[DFT (LDA)] B2 VRu [Pm-3m], +2.4% uniaxial strain along [111]: volume = 13.0 Å³/atom; vs lab value: unstrained VRu (Pm-3m): volume = 13.37 Å³/atom (diffraction)
[r²SCAN+rVV10] Zr4N2O5 [I4cm, No. 108], +2% biaxial strain in the (110) plane: volume = 12.2 Å³/atom
[PET-OMat-S (machine-learned potential)] Ni2Co3IrRu2 [Pmmm, No. 47], -1.5% biaxial strain in the (001) plane: volume = 11.9 Å³/atom
[HISS] LiPt8 [I4/mmm, No. 139]: volume = 14.5 Å³/atom
[HSE06+D3(BJ)] COS [R3m, No. 160]: volume = 21.6 Å³/atom
[r²SCAN+rVV10] 1T-TaTe2 [P-3m1, No. 164]: volume = 27.5 Å³/atom; vs lab value: TaTe2 (C2/m): volume = 26.32 Å³/atom (diffraction)
[PET-OMat-S (machine-learned potential)] LiKRbAs [P21/m, No. 11]: volume = 33.0 Å³/atom
[DFT-PBEsol] Cu2Ni2Ru [Imm2, No. 44]: volume = 11.4 Å³/atom
[DFT (r2SCAN)] TlSnSbBr6 [P312]: volume = 38.2 Å³/atom
[SevenNet-l3i5 (machine-learned potential)] PdNiBaP4 [I-4m2, No. 119], -1.5% uniaxial strain along [100]: volume = 18.7 Å³/atom
[HISS] wurtzite ZnSe [P63mc, No. 186], -1.5% uniaxial strain along [1-100]: volume = 22.6 Å³/atom; vs lab value: unstrained ZnSe (P63mc): volume = 22.39 Å³/atom (diffraction)
[optPBE-vdW] TeOBr4 [I4/m, No. 87]: volume = 28.4 Å³/atom
[r²SCAN+rVV10] Pd3NiZr4Sb4 [Fmm2, No. 42]: volume = 22.3 Å³/atom
[DFT (LDA)] Sc3Sn [Pm-3m]: volume = 21.0 Å³/atom
[DFT (r2SCAN)] Ir5W [Amm2, No. 38]: volume = 14.5 Å³/atom
[r²SCAN+rVV10] Al4NiCo5Ta2 [I4/mmm, No. 139]: volume = 12.1 Å³/atom
[r²SCAN+D3(BJ)-ATM] C16H12N8O2 [P-1, No. 2]: volume = 9.7 Å³/atom
[DFT (r2SCAN)] Sc3Ga2N5 [C2/m, No. 12], +3% biaxial strain in the (010) plane: volume = 11.2 Å³/atom
[DFT (r2SCAN)] SnSi3C2Ge2 [Cm, No. 8], at 3 GPa: volume = 15.6 Å³/atom
[hybrid DFT (HSE06)] SnPt4Zr4GeSi2 [Pm, No. 6]: volume = 19.6 Å³/atom
[vdW-DF2] Ge4SSeTe2 [C2/m]: volume = 28.4 Å³/atom
[MACE-MPA-0+D3(BJ) (machine-learned potential)] AgScSrTe3 [P21/m, No. 11] (remark: doubtful: it relaxed to a cell whose proportions differ from the given one's by over 8%): volume = 28.1 Å³/atom
[hybrid DFT (HSE06)] La2YScO6 [P-6m2], -1% uniaxial strain along [0001]: volume = 19.4 Å³/atom
[DFT (r2SCAN)] CuSr2O2I [R-3m, No. 166], -1.6% biaxial strain in the (0001) plane: volume = 23.6 Å³/atom
[hybrid DFT (HSE06)] Mo3CrV8 [C2/m, No. 12], +1.5% biaxial strain in the (100) plane: volume = 13.6 Å³/atom
[DFT-PBEsol] Mo5VTa2 [I4/mmm, No. 139]: volume = 15.5 Å³/atom
[DFT (r2SCAN)] Tl2BeGeTe4 [I-42m, No. 121], I-42m order with 100% unlike pairs: volume = 30.5 Å³/atom
[PET-OMat-S (machine-learned potential)] Mn5WSc4 [P4/mmm, No. 123]: volume = 15.4 Å³/atom
[r²SCAN+rVV10] Ni3CoGeSi3 [R3, No. 146]: volume = 11.2 Å³/atom
[TM] Hf4TaN4 [I4/m]: volume = 12.4 Å³/atom
[DFT (r2SCAN)] NiRh2Cs2S4 [Cm, No. 8]: volume = 25.5 Å³/atom
[r²SCAN+D3(BJ)] C6Br3Cl3 [C2/c]: volume = 20.5 Å³/atom